[DD-r2SCANH] CuNbO₃ (space group C2/m, No. 12), under uniaxial strain of +3% in the [100] direction: calculated lowest direct band-gap energy E_dir = 2.601 eV; vs lab value: unstrained CuNbO3 (C2/m): smallest direct gap 2.09 eV (powder, diffuse reflectance)
[TASK] ZnInGaSe3Te (space group P1), +1.2% uniaxial strain along [100]: calculated lowest direct band-gap energy E_dir = 2.264 eV
[HISS] Rb₂I₃BrF₂ (space group I4mm, No. 107), using the Cs₂I₃BrF₂ cell parameters: calculated lowest direct band-gap energy E_dir = 3.075 eV
[HSE06] ordered SnS₀.₅Te₀.₅ (space group Amm2, No. 38), using the Pb₂STe cell parameters: calculated lowest direct band-gap energy E_dir = 0.901 eV